{"formula": "Ag1 Ti1", "sg": "No. 187", "xc": "SevenNet-l3i5 (machine-learned potential)", "average volume per atom [Å³ per atom]": 17.9, "experiment": "Ag1 Ti1 (P4/mmm): volume 17.17 Å³/atom (diffraction)"}
{"formula": "In6 Se7", "sg": "No. 11", "case": "+1.6% [010] uniaxial strain", "xc": "r2SCAN", "distance from Se to its farthest first-shell neighbor [angstrom]": 3.151, "⟨ε⊥⟩ [%]": -0.505}
{"formula": "RuMoCN", "sg": "P63mc", "xc": "r2SCAN", "mean density of states in a window of roughly ±0.2 eV centred on EF [states/eV per atom]": 0.723}
{"formula": "Bi2 Te3", "case": "2D sheet", "xc": "PBEsol+D3(BJ)", "VBM depth below vacuum [eV]": 5.31}
{"formula": "Cd1 Mg1 O3 Zn1", "sg": "No. 156", "case": "+0.75% [1-100] uniaxial strain", "xc": "PBE", "average volume per atom [Å³ per atom]": 11.1}
{"formula": "Fe10 Ho1 V2", "sg": "No. 71", "xc": "PBE", "cell length a [angstrom]": 4.674, "unit-cell edge length b [angstrom]": 8.406, "c [angstrom]": 8.485}
{"formula": "Zn2SeS", "sg": "P-4m2", "xc": "r2SCAN", "ΔHf [eV atom⁻¹]": -0.90}
{"formula": "In2 La1 N3", "sg": "No. 164", "xc": "PBEsol", "average volume per atom [Å³ per atom]": 14.2}